First-principles data

We ran PBE on a free-standing 2D crystal of CdCl4Zn (+3.6% in-plane biaxial strain) (remark: without LO-TO splitting) and found that its highest zone-center phonon frequency is 228 cm-1.
We ran PBE+D3(BJ) on hexagonal AsClTa (P-6m2, hexagonal) and found that its volume is 19 Å³/atom.
We ran PBE on a free-standing 2D crystal of MoTe2 (molybdenum ditelluride) (-1.2% in-plane biaxial strain) and found that its ionization energy is 4.8 eV.
We ran PBEsol on trigonal LaScO3 (lanthanum scandate) (P3m1, trigonal) (under an applied pressure of 3 GPa) and found that its volume is 13 Å³/atom. Measurements on LaScO3 (Pnma) at ambient pressure find a volume of 13.31 Å³/atom (diffraction).
We ran revPBE on hexagonal PtRu3 (P-6m2, hexagonal) (-0.5% (0001) biaxial strain) and found that its density of states within about 0.2 eV of the Fermi level is 1.045 states/eV per atom.
When SnGe (I-4m2) (at 4 GPa) is calculated with r2SCAN, the volume is 22 Å³/atom.
When tetragonal IrLaP (I41md, tetragonal) (-1.5% (110) biaxial strain) is calculated with PET-OMAD-S (machine-learned potential) (remark: without LO-TO splitting), the highest zone-center phonon frequency is 361 cm-1.
When rhombohedral GaInO3 (R-3, rhombohedral) is calculated with PBE (remark: doubtful: it includes the strain energy of another functional's geometry), the formation energy is -1.6 eV/atom.